Calculations on shandite-type Ni3Sn2S2 [#166] ((10-10)-plane biaxial strain: -1%) with rev-vdW-DF2 yield a computed band gap of 0.00 eV. When unstrained Ni3Sn2S2 (R-3m) is measured, the band gap is 0 eV (metallic, no gap).